First-principles data

[DFT (r2SCAN)] δ-Ni2Al3: ρ × λ parallel to the c axis = 21.01 10⁻¹⁶ Ω m²
[GFN1-xTB (tight binding)] hexagonal-diamond germanium, lonsdaleite-type starting structure: volume per atom = 24.3 Å³ per atom [experiment: Ge (Fd-3m): volume 22.64 Å³/atom (298 K, diffraction)]
[PET-OMAD-S (machine-learned potential)] calcite CaCO3 (R-3c): volume per atom = 12.1 Å³ per atom [experiment: volume 12.25 Å³/atom (295 K, diffraction)]
[DFT (PBEsol)] TaVC2 (P-6m2): E_f = -0.37 eV per atom
[PET-MAD-S 1.6 (machine-learned potential)] NbW3 (Pm-3m): volume per atom = 16.7 Å³ per atom
[DFT (r2SCAN)] Pb2Si (Fm-3m): D(E) averaged from about 0.2 eV below to about 0.2 eV above EF = 0.414 states/eV per atom, average vF = 7.771 10⁵ m/s
[DFT (r2SCAN)] PtRh (P4/mmm): D(E) averaged from about 0.4 eV below to about 0.4 eV above EF = 1.540 states/eV per atom
[revPBE] hcp hafnium (P63/mmc) (remark: without LO-TO splitting): highest phonon wavenumber at q = 0 (without LO–TO splitting) = 102 cm-1